First-principles data

crystal, space group, case, functional, cell volume per atom [Å^3/atom], lab value
InScN2, No. 166, under biaxial strain of +0.8% in the (0001) plane, LDA, 11.8, -
PCl3, No. 173, at p = 1.5 GPa, HSE06+D3, 27.0, -
PdCuSc2, Fm-3m, -, AM05, 17.0, -
HfSH2, No. 160, -, vdW-DF-cx, 10.8, -
CaF2-type Al2Pt, -, -, LAK, 17.3, volume = 17.20 Å³/atom (diffraction)
RuMgO4, No. 30, -, SevenNet-0 (machine-learned potential), 11.1, -
Zn2CdBe2S5, No. 160, under biaxial strain of +2% in the (11-20) plane, r2SCAN+D4, 18.8, -
Cu2CoCrO4, C2/m, -2.4% biaxial strain in the (001) plane, r2SCAN, 9.9, -
Sn3PtS6Se2, P3m1, +1.2% uniaxial strain along [11-20], rVV10, 23.6, -
Be2LiNa3S4, No. 8, -, r2SCAN, 17.5, -
MgZnO2, P63mc, -, PBEsol, 11.9, -
AlOsMn, No. 129, -, HSE06, 12.4, -
MnCr2Ta, No. 216, -, PBEsol, 12.5, -
AlB2P2As, No. 119, under biaxial strain of +2% in the (001) plane, SevenNet-l3i5 (machine-learned potential), 15.0, -
Zn2CdMg5O8, No. 123, -, PBEsol, 10.1, -
GaIrLi2, No. 216, -, optB88-vdW, 13.5, GaIrLi2 (Fm-3m): volume = 13.77 Å³/atom (diffraction)
Zn3MgO4, No. 215, -, WC, 12.0, -
AuBa2, No. 12, -, PBEsol, 39.1, -
InAgHf, No. 194, -, MACE-MPA-0 (machine-learned potential), 20.4, -
Sc6Ga2C, Fm-3m, -, r2SCAN, 19.5, -
Si5Ge3Sn2, No. 160, at p = 2 GPa, PET-OMat-S (machine-learned potential), 23.5, -
HgCd3Sb4As4, No. 160, -, PBEsol, 24.4, -
GaPO4, No. 20, -, r2SCAN+D3(BJ)-ATM, 13.5, volume = 13.89 Å³/atom (diffraction)
B20 NiSi, No. 198, under uniaxial strain of -1.2% in the [111] direction, r2SCAN, 11.1, unstrained NiSi (Pnma): volume = 12.15 Å³/atom (diffraction)